Computed values

LiLaAu2O5 (space group P1) by r²SCAN → mean atomic volume 13.6 Å³ per atom
KLa(O2)2 (space group I-42d) by r²SCAN → mean atomic volume 17.1 Å³ per atom
SrNb2O6 (space group P-3c1) by r²SCAN → mean atomic volume 14.5 Å³ per atom [experiment: SrNb2O6 (P21/c): volume 13.18 Å³/atom (diffraction)]
InGaS2 (space group Pmn21) by r²SCAN → mean atomic volume 23.1 Å³ per atom
MoCl4 (space group Cmmm) by r2SCAN+rVV10 → mean atomic volume 24.1 Å³ per atom
MnV2F6 (space group P42/mnm) by r2SCAN+U → mean atomic volume 12.7 Å³ per atom
Ni3Ge (space group I4/mmm) by r²SCAN → mean atomic volume 11.1 Å³ per atom
CdZrF6 (space group R-3) by r2SCAN+U → mean atomic volume 17.4 Å³ per atom